DFT results

Lead at the aluminum position in PdAl2 (space group Fm-3m) (1 in every 32 substituted) was studied in rev-vdW-DF2 (remark: doubtful), where its density of states within about 0.4 eV of the Fermi level equals 0.333 states/eV per atom.
Within DFT (r2SCAN), a neutral Pt vacancy (next to 3 La and 6 Sn) in LaPtSn (space group P31m) (27-atom cell) is found to have a mean outward shift of the defect site's first shell of neighbours of -0.041 Å and a largest shift of a host atom of 0.155 Å.
Within PET-MAD-S 1.6 (machine-learned potential), the (001) surface of YScSb2 (space group Pmmn) (8.4 Å thin film) is found to have a surface energy of 1.10 J/m².
A neutral Ag vacancy in AgRhF4 (space group C2/c) (24-atom cell, from the pure elements) was studied in DFT (PBEsol), where its formation energy equals 0.17 eV.
The (100) surface of CaPdBi (space group Pnma) (11.1 Å thin film) was studied in hybrid DFT (HSE06) (remark: doubtful: it includes the strain energy of another functional's geometry), where its surface energy equals 0.79 J/m².
Within PET-OMat-S (machine-learned potential), CoPdNi (space group C2/m) is found to have a shear modulus (Hill average) of 77.16 GPa, a Young's modulus (Hill average) of 202.2 GPa, a Poisson's ratio (Hill average) of 0.310, a longitudinal speed of sound in a polycrystal of 5.306 km/s, a transverse speed of sound in a polycrystal of 2.784 km/s and an elastic Debye temperature of 399.9 K.
Experiment gives CuGaSe2 (I-42d) a band gap of 1.7 eV (experimental value quoted from Samanta). chalcopyrite CGSe was studied in r²SCANh, where its calculated widest gap near the Fermi level equals 1.190 eV and its calculated gap between filled and empty levels equals 1.190 eV.
Within AM05, ordered Cu2GeTe1.5Se1.5 (space group P1) (remark: doubtful: it includes the strain energy of another functional's geometry) is found to have a formation energy of -0.10 eV per atom.
ordered Bi2S0.5Te0.5Se2 (space group Cm) was studied in PET-MAD-S 1.6+D3(BJ) (machine-learned potential), where its volume equals 29.3 Å³ per atom.
The (10-10) surface of Sc4PdCu2Ga (space group R-3m) (6.6 Å thin film) was studied in r²SCAN+rVV10, where its work function equals 3.46 eV.
A neutral In vacancy (site 1 of 3) in In3Ga5P7As (space group Pmm2) (32-atom cell, from the pure elements) was studied in DFT (LDA) (remark: doubtful: it includes the strain energy of another functional's geometry), where its formation energy equals 4.19 eV.
Measurements on bulk Al2O3 (R-3c) find a band gap of 9.6 eV (XPS valence edge plus core-level electron energy loss onset). The (001) surface of aluminum(III) oxide (space group P21/c) (5.0 Å thin film) was studied in hybrid DFT (HSE06), where its calculated smallest direct gap equals 5.625 eV.
Within DFT (r2SCAN), a neutral aluminum-on-magnesium antisite in MgSc2Al9 (space group P4/mmm) (48-atom host supercell) is found to have a density of states within about 0.4 eV of the Fermi level of 0.360 states/eV per atom.
Within HISS, the (010) surface of YHOSe (space group P21/m) (13.8 Å film) is found to have a calculated smallest direct gap of 3.845 eV.
Within HSE12s+SOC, the (110) surface of Ru4RhAl5 (space group P4/mmm) (8.4 Å thin film) (remark: doubtful: it includes the strain energy of another functional's geometry) is found to have a surface energy of 2.52 J/m².
Silicon at the phosphorus position (site 4 of 4) in B3P2Sb (space group P3m1) (1 in every 16 substituted) was studied in SevenNet-l3i5 (machine-learned potential), where its substitution energy equals 0.88 eV.